Calculated properties

* PtS, nanosheet: DFT-r2SCAN minimum optical phonon frequency ω$_{min}$ at the Γ point (imaginary modes negative) 117.6 cm^-1
* orthorhombic SrHfMn$_{2}$Ga$_{10}$ (space group Pmmm), biaxial ε$_{∥}$ = +2.4%, (001) plane: DFT (LDA) V/N 17.0 Å3/atom
* cubic BaMgGe (space group F$\bar{4}$3m): SevenNet-l3i5 (machine-learned potential) V/N 33.1 Å3/atom [expt.: BaMgGe (P4/nmm): volume = 28.42 Å³/atom (diffraction)]
* InSc2N3 (space group P-3m1), on the lattice of YSc2N3: DFT-PBE G$_{Hill}$ 93.42 GPa, Hill-averaged Young's modulus 232.3 GPa, elastic stiffness c11 324.4 GPa, elastic stiffness c12 82.56 GPa, elastic stiffness c13 54.56 GPa
* Mo$_{2}$S$_{3}$Se, nanosheet: GLLB-SC conduction-band effective mass 0.50 m₀
* W3ReFe8 (space group P3m1): DFT-r2SCAN (remark: doubtful: it includes the strain energy of another functional's geometry) enthalpy of formation 0.17 eV/atom
* cubic LaPbAlSnO$_{6}$ (space group F$\bar{4}$3m): HSE03 computed band-gap energy 4.73 eV
* WTeSe, nanosheet: DFT-HSE06 IP 5.13 eV